compound, space group, method, formation energy from the elements [eV/atom], experiment
infinite-layer LaNiO₂, -, LDA, -2.47, -
jalpaite (Ag₃CuS₂), -, revTPSS, 0.01, -
L12 ScAl3, Pm-3m, PBE0, -0.50, "formation enthalpy -174 kJ/mol (L12 ordered cubic, 300 K)"
ZrSiS (zirconium silicon sulfide), P4/nmm, RPBE, -1.14, -